## Y2BiAlO6 (space group No. 225)
GGA-PBE results
D_calc: 6.268 g/cm3
mean nearest-neighbour distance: 2.096 angstrom
unit-cell parameter a: 8.144 angstrom
Bi-site bond length averaged over the 6 nearest neighbours: 2.220 angstrom

## Hf2N (dihafnium nitride) (space group No. 136)
r²SCAN results
V/N: 15.3 Å^3/atom

## Sn2GeSiO8 (space group No. 82), +0.8% biaxial strain in the (110) plane
PBE+D3(BJ) results
calculated minimum direct band gap: 1.421 eV

## Ga3AsSb2 (space group No. 156)
PET-OMAD-S (machine-learned potential) results
bulk modulus K: 52 GPa

## CaCr3O7 (space group No. 59)
PBE+U results
total magnetic moment per atom: 0.55 μB/atom

## MnFePdPt (space group No. 25), on the lattice of MnFePdNi
RPBE results
total magnetic moment per atom: 1.88 μB/atom

## YAlO3 (space group R-3c)
GGA-PBE results
remark: doubtful: the cell is unstable against strain in DFT
c11: 250.9 GPa
c12: 264.5 GPa
c13: 84.75 GPa
c33: 348.7 GPa
c44: 110.9 GPa

## ReSSe (space group No. 187)
GGA-PBE results
remark: doubtful: it includes the strain energy of another functional's geometry
formation energy per atom: -0.15 eV per atom

## SrCaZrTiO6 (space group No. 112), +1% uniaxial strain along [001]
PET-OMAD-S (machine-learned potential) results
V/N: 12.4 Å^3/atom

## Li6O2ClBr (space group No. 123), +2% biaxial strain in the (001) plane
r²SCAN results
out-of-plane strain normal to (001): -1.283 %

## VTe2 (vanadium ditelluride), freestanding sheet
GGA-PBEsol results
DOS near E_F (about ±0.2 eV): 0.633 states/eV per atom
near-E_F spin polarization: -18.91 %
largest local magnetic moment (spin contribution): 0.668 μB

## Mn6RuPd (space group No. 187), +1.5% biaxial strain in the (0001) plane
GGA-PBEsol results
unit-cell parameter a: 5.192 angstrom
c lattice constant: 3.946 angstrom
D_calc: 9.681 g/cm3
mean nearest-neighbour distance: 2.419 angstrom
distance from ruthenium to the closest atom in its first coordination shell: 2.555 angstrom
maximum first-shell bond length around ruthenium: 2.600 angstrom

## Ta3VS10 (space group P4mm)
GGA-PBE results
V/N: 33.3 Å^3/atom

## MoSnSe4 (space group No. 187)
PBE+D3(BJ) results
D_calc: 6.616 g/cm3
mean nearest-neighbour distance: 2.643 angstrom
unit-cell parameter a: 3.508 angstrom
c lattice constant: 12.49 angstrom
Sn-site bond length averaged over the 6 nearest neighbours: 2.705 angstrom

## SnGeO4 (space group Cmmm), -1.5% uniaxial strain along [001]
GGA-PBE results
V/N: 11.4 Å^3/atom

## PbGeAs2 (space group No. 160)
rev-vdW-DF2 results
unit-cell parameter a: 4.002 angstrom
c lattice constant: 26.62 angstrom
D_calc: 5.798 g/cm3
mean nearest-neighbour distance: 2.542 angstrom

## TaV2 Laves phase (space group No. 227), -1% uniaxial strain along [001]
r²SCAN results
V/N: 14.9 Å^3/atom
observed: unstrained TaV2 (Fd-3m): volume = 15.29 Å³/atom (diffraction)

## Co2P (space group Fm-3m), on the lattice of Ir2P
GGA-PBEsol results
bulk modulus K: 56 GPa

## HfPtSi (space group No. 62)
PET-OMAD-S (machine-learned potential) results
formation energy per atom: -1.17 eV per atom

## Al2CS (space group No. 156)
GGA-PBE results
formation energy per atom: -0.47 eV per atom

## YNbO4 (yttrium niobate) (space group No. 65), at 5 GPa
GGA-PBE results
orientationally averaged effective hole mass (harmonic average): 2.274 m_e

## RuCoSi2 (space group P21), -3% biaxial strain in the (001) plane
PET-OMat-S (machine-learned potential) results
V/N: 11.8 Å^3/atom

## VP2O7 (space group No. 4)
HSE results
calculated VBM–CBM gap: 2.77 eV

## TiV3O8 (space group P2/m), -1.5% biaxial strain in the (001) plane
revPBE results
calculated VBM–CBM gap: 0.00 eV

## TbN (terbium mononitride) (space group No. 225), -1.6% uniaxial strain along [111]
GGA-PBE results
calculated VBM–CBM gap: 0.00 eV

## CoCuAl2 (space group P4mm)
GGA-PBE results
total magnetic moment per atom: 0.15 μB/atom

## Sc2GaAlN4 (space group Imm2), +1% uniaxial strain along [010]
MACE-MPA-0+D3(BJ) (machine-learned potential) results
strain energy per atom: 0.862 meV/atom
stress along the uniaxial loading direction (positive for tension): 2.668 GPa

## ordered Hf0.5Zr0.5N (space group No. 123), at 9 GPa
rSCAN results
V/N: 11.4 Å^3/atom

## B1 potassium fluoride, -1% uniaxial strain along [001]
PBE+D3(BJ) results
electron effective mass: 0.55 m_e

## Ge2Bi2Te5 (space group No. 160), -1% uniaxial strain along [1-100]
LDA results
strain energy per atom: 0.600 meV/atom
stress along the uniaxial loading direction (positive for tension): -0.642 GPa

## rock salt nickel(II) oxide, -2% biaxial strain in the (110) plane
rigid-ion Morse (force field) results
strain energy per atom: 9.286 meV/atom
average in-plane normal stress (+ tensile, − compressive): -8.326 GPa

## Ti2CN (space group No. 123)
WC results
DOS near E_F (about ±0.2 eV): 0.318 states/eV per atom
average Fermi velocity: 5.928 10⁵ m/s